DFT results

Calculations on WTi5C6 (P-6m2, no. 187) with optB88-vdW yield a volume of 10.8 Å³ per atom. Calculations on ordered HgS0.125Se0.875 (P3m1, no. 156) with DFT (PBEsol) yield a shear modulus (Hill average) of 14.03 GPa, a Young's modulus (Hill average) of 38.61 GPa, an elastic constant C11 of 71.82 GPa, an elastic constant C12 of 45.88 GPa, an elastic constant C13 of 37.18 GPa and an elastic constant C33 of 83.29 GPa. With HSE12s, we obtain for Y4Au3Li (P4/mmm, no. 123) a calculated band gap of 0.00 eV. Calculations on Ta2Mo2GeSi (P4mm, no. 99) with DFT (PBEsol) yield a density of states within about 0.2 eV of the Fermi level of 0.735 states/eV per atom, a Drude plasma energy (mean over directions) of 4.460 eV, a Drude plasma energy (in the basal plane) of 5.110 eV, a Drude plasma energy (along c) of 2.729 eV, a resistivity times mean free path, ρλ (mean over directions) of 11.11 10⁻¹⁶ Ω m² and a resistivity times mean free path, ρλ (in the basal plane) of 8.833 10⁻¹⁶ Ω m². Calculations on Ba2AlNbO6 (Fm-3m) with MACE-MPA-0 (machine-learned potential) yield a shear modulus (Hill average) of 93.31 GPa, a Young's modulus (Hill average) of 234.1 GPa, an elastic constant C11 of 243.0 GPa, an elastic constant C12 of 116.5 GPa, an elastic constant C44 of 121.1 GPa and a Poisson's ratio (Hill average) of 0.254. With AM05, we obtain for HfGeTe (P4/nmm, no. 129) a density of states within about 0.2 eV of the Fermi level of 0.196 states/eV per atom. With r2SCAN+SOC, we obtain for ZrAl (Pnma, no. 62) a density of states within about 0.2 eV of the Fermi level of 0.429 states/eV per atom. Calculations on V5Ga (Cmmm, no. 65) with r2SCAN meta-GGA yield a calculated band gap of 0.00 eV. With vdW-DF2, we obtain for HfNi2Cu3 (Cmmm, no. 65) a volume of 14.4 Å³ per atom. With PBEsol+D3, we obtain for GaPO4 (I-4, no. 82) (remark: doubtful: it relaxed to a cell whose proportions differ from the given one's by over 8%) a volume of 13.5 Å³ per atom. When GaPO4 (P3121) is measured, the volume is 12.60 Å³/atom (173 K, diffraction). With r2SCAN+SOC, we obtain for HfZrVN3 (P-6m2, no. 187) a density of states within about 0.4 eV of the Fermi level of 0.518 states/eV per atom. Calculations on ZrRu3Si2 (P6/mmm, no. 191) with r2SCAN meta-GGA yield a formation energy of -0.59 eV per atom. With MACE-MPA-0 (machine-learned potential), we obtain for CsLiOsO4 (I-4, no. 82) a formation energy of -1.53 eV per atom. Calculations on full-Heusler LiIrGa2 with DFT (PBEsol) (remark: without LO-TO splitting) yield a highest zone-center phonon of 384 cm⁻¹. With BEEF-vdW, we obtain for Y3SbS2 (Immm) a calculated band gap of 0.00 eV. Calculations on CaC2-type BaO2 (+0.75% uniaxial strain parallel to [001]) with DFT (PBEsol) (remark: without LO-TO splitting) yield a highest zone-center phonon of 913 cm⁻¹. In the lab, unstrained BaO2 (I4/mmm) shows a highest zone-centre phonon of 843 cm⁻¹ (powder, Raman). Calculations on LaZrAs (P4/nmm, no. 129) with r2SCAN meta-GGA yield a phonon-limited resistivity at 300 K of 52.8 μΩ cm. Calculations on CdGaAlSTe2Se (P1, no. 1) with TM yield an electron effective mass of 0.24 electron masses. With SCAN+rVV10, we obtain for ordered RuGe0.5Si0.5 (Fm-3m, no. 225) a formation energy of -0.51 eV per atom. Calculations on ordered NiSn0.5Ge1.5 (Pn-3m, no. 224) with r2SCAN meta-GGA yield a formation energy of -0.08 eV per atom. Calculations on B1 ZnSe (biaxially strained by +2% in the (001) plane) with mBEEF yield a volume of 19.5 Å³ per atom. When unstrained ZnSe (F-43m) is measured, the volume is 22.55 Å³/atom (diffraction). Calculations on SiO2 (P6_322, no. 182) with TPSSh yield a volume of 16.3 Å³ per atom. As measured, SiO2 (P3221) has a volume of 13.03 Å³/atom (diffraction). With DFT (PBEsol), we obtain for BiScS3 (P21/m) a bulk modulus of 34 GPa. Calculations on wurtzite CdSe (biaxially strained by +2% in the (10-10) plane) with DFT (PBEsol) yield a lowest optical phonon at the zone centre (negative if imaginary) of 34.88 cm⁻¹. With DFT (PBEsol), we obtain for Cd3SnSeTe3 (P4/mmm, no. 123) a formation energy of -0.30 eV per atom. With MACE-MPA-0 (machine-learned potential), we obtain for VAu (P4/nmm, no. 129) a shear modulus (Hill average) of 42.58 GPa, a Young's modulus (Hill average) of 116.5 GPa, an elastic constant C11 of 164.2 GPa, an elastic constant C12 of 135.3 GPa, an elastic constant C13 of 134.0 GPa and an elastic constant C33 of 187.9 GPa. Calculations on GeSi5 (P3m1) with DFT (PBEsol) yield a formation energy of 0.01 eV per atom. Calculations on InGa2BP4 (R3m, no. 160) with r2SCAN meta-GGA (remark: without LO-TO splitting) yield a highest zone-center phonon of 724 cm⁻¹. With PBEsol+SOC, we obtain for Ir3WO8 (Immm, no. 71) a calculated band gap of 0.00 eV. Calculations on W2Nb2SSe7 (P3m1, no. 156) with PBEsol+DMFT yield a largest lasting moment of a d shell in the paramagnet of 0.254 μB, a largest instantaneous moment of a d shell of 1.709 μB and a mass enhancement of the quasiparticles of 1.155. With rMS-RPBEl, we obtain for alpha-WP2 (biaxially strained by -1.5% in the (100) plane) a calculated band gap of 0.00 eV. When unstrained WP2 (Cmc21) is measured, the band gap is 0 eV (a metal, no gap). With rVV10, we obtain for SrPbO2 (Pmc21) a volume of 18.1 Å³ per atom.